DFT results

1. Ba2CdSeO6 (No. 225): PET-OMAD-S (machine-learned potential) mean atomic volume 13.5 Å³/atom
2. magnesium zirconium titanium nitride Mg2ZrTiN4 (No. 10): r2SCAN mean atomic volume 10.6 Å³/atom
3. L12 Fe3Ga (No. 221), -2% (001) biaxial strain: vdW-DF2 mean atomic volume 12.9 Å³/atom [observed: unstrained Fe3Ga (Pm-3m): volume = 12.67 Å³/atom (diffraction)]
4. calcium rhodium oxide CaRh2O6 (No. 162): HSE06 (remark: doubtful) mean atomic volume 12.6 Å³/atom
5. InB4NSb4 (No. 160): PET-MAD-S 1.6 (machine-learned potential) mean atomic volume 17.8 Å³/atom
6. Mg-Sc-Ti compound MgScTi (No. 129): MACE-MPA-0 (machine-learned potential) mean atomic volume 21.3 Å³/atom
7. Mg-Ta-Nb-Pt compound Mg3Ta2NbPt6 (No. 65): r2SCAN+SOC mean atomic volume 15.8 Å³/atom
8. cesium sodium tantalum oxide Cs2NaTa3O9 (No. 164): r2SCAN-L mean atomic volume 13.5 Å³/atom
9. Ta-W-V compound Ta3W2V (No. 123): HSE06 mean atomic volume 16.5 Å³/atom
10. AsOF (No. 2), P = 2 GPa: PBEsol+D3 mean atomic volume 13.3 Å³/atom
11. ordered Ta5Si0.5Ge0.5 (No. 12): r2SCAN mean atomic volume 17.3 Å³/atom
12. MgZnSeS (No. 109): PBEsol mean atomic volume 18.0 Å³/atom